DFT results

When cubic CaTiIrIn (space group F-43m) is calculated with PET-OMat-S (machine-learned potential), the energy of formation is -0.27 eV/atom.
When monoclinic ordered In0.6Ga0.2Al0.2As0.4Sb0.6 (space group Cm) is calculated with HSE06, the energy of formation is -0.29 eV/atom.
We ran TM on cubic KRbNaInF6 (space group F-43m) and found that its energy of formation is -2.85 eV/atom.
Experimentally, YTaO4 (M' monoclinic, P2/c) has a formation enthalpy of -2067 kJ/mol (powder, 298 K, oxide melt solution calorimetry with literature oxide enthalpies). We ran GGA-PBEsol on tetragonal yttrium orthotantalate (space group I-4m2) and found that its energy of formation is -3.25 eV/atom.
We ran LDA on tetragonal MgY2ScC (space group P4/mmm) (remark: doubtful: it includes the strain energy of another functional's geometry) and found that its energy of formation is -0.25 eV/atom.
We ran HSE06+D3(BJ) on GaAlS3 (space group Cmc21) and found that its energy of formation is -1.14 eV/atom.
When tetragonal TaRhPt2 (space group P4/mmm) is calculated with WC (remark: doubtful: it includes the strain energy of another functional's geometry), the energy of formation is -0.68 eV/atom.
We ran PET-OMAD-S (machine-learned potential) on monoclinic La6SbAs3Se2 (space group C2) and found that its energy of formation is -1.55 eV/atom.
We ran PET-OMat-S (machine-learned potential) on orthorhombic Zr2NiP (space group Amm2) and found that its energy of formation is -1.01 eV/atom.
We ran r²SCAN on tetragonal AgCd2BO4 (space group I-42m) and found that its energy of formation is -1.42 eV/atom.
When KSnSb (space group R3m) is calculated with LDA, the energy of formation is -0.36 eV/atom.
In the lab, Al2SiO5 (Pnnm) shows a formation enthalpy of -2590 kJ/mol (andalusite, 298 K, assessed for consistency with phase equilibria). When orthorhombic Al2SiO5 (space group Pnnm) is calculated with GGA-PBEsol, the energy of formation is -3.01 eV/atom.
We ran HSE06 on NbTiSi (space group P-62m) and found that its energy of formation is -0.78 eV/atom.
We ran BLYP on SnPb4Se2Te3 (space group R3m) (remark: doubtful: it includes the strain energy of another functional's geometry) and found that its energy of formation is -0.41 eV/atom.
We ran r2SCAN+rVV10 on monoclinic Sc6Tl2InS3 (space group C2/m) and found that its energy of formation is -1.36 eV/atom.
When orthorhombic Co4Ni (space group Immm) is calculated with r2SCAN+rVV10, the energy of formation is -0.01 eV/atom.
We ran RPA@r2SCAN on trigonal Hf2N2Se (space group P-3m1) and found that its energy of formation is -1.76 eV/atom.
When tetragonal LaCu2Zn2B (space group P4/mmm) is calculated with MACE-MPA-0 (machine-learned potential), the energy of formation is -0.09 eV/atom.
When rhombohedral CdSn2As2 (space group R-3m) is calculated with TM (remark: doubtful: it includes the strain energy of another functional's geometry), the energy of formation is -0.10 eV/atom.
When cubic NaLiAgP (space group F-43m) is calculated with LDA, the energy of formation is -0.35 eV/atom.
When orthorhombic Sn2GePb5 (space group Cmm2) is calculated with GGA-PBEsol, the energy of formation is 0.25 eV/atom.
We ran SevenNet-0 (machine-learned potential) on rhombohedral Mn3HgS2Se2 (space group R3m) (remark: not the ground state) and found that its energy of formation is -0.35 eV/atom.
We ran SevenNet-0 (machine-learned potential) on tetragonal Lu2Zr2Ag (space group I4/mmm) (remark: doubtful: it relaxed to a cell whose proportions differ from the given one's by over 8%) and found that its energy of formation is -0.08 eV/atom.
When antiperovskite Ti3InN is calculated with HSE06, the energy of formation is -0.90 eV/atom.